How well do first-principles methods describe β-Ga2O3 (C2/m)?

### Debye temperature
| source | value | notes |
|---|---|---|
| PET-OMAD-S (machine-learned potential) | 535 K | calculated |
| r²SCAN | 546.8 K | calculated |
| r²SCAN, from the elastic constants | 549 K | calculated |
| PBEsol | 533.2 K | calculated |
| experiment | 738 K | - |
| experiment | 562 K | single crystal, from elastic constants measured by resonant ultrasound spectroscopy |

### Formation energy
| source | value | notes |
|---|---|---|
| PBE0 | -1.973 eV/atom | calculated |
| the RPA on formation and cohesion (on r²SCAN's orbitals) | -2.15 eV/atom | calculated |
| PBE | -1.822 eV/atom | calculated |
| LDA | -2.14 eV/atom | calculated |
| r²SCAN | -2.087 eV/atom | calculated |
| BEEF-vdW | -1.816 eV/atom | calculated |
| LAK | -2.145 eV/atom | calculated |
| vdW-DF2 | -1.935 eV/atom | calculated |
| SevenNet-0 (machine-learned potential) | -1.885 eV/atom | calculated |
| BEEF-vdW, with its ensemble's spread | -1.816 eV/atom | calculated |
| HSE06+D3 | -2.023 eV/atom | calculated |
| HSE06 | -1.958 eV/atom | calculated |
| r²SCAN+rVV10 | -2.147 eV/atom | calculated |
| PBEsol | -1.94 eV/atom | calculated |
| experiment | -1089.1 kJ/mol, or -2.2576 eV/atom | formation enthalpy, β, monoclinic |
| experiment | -260.3 kcal/mol, or -2.258 eV/atom | formation enthalpy, β, 298 K |
| experiment | -1079.5 kJ/mol, or -2.2377 eV/atom | formation enthalpy |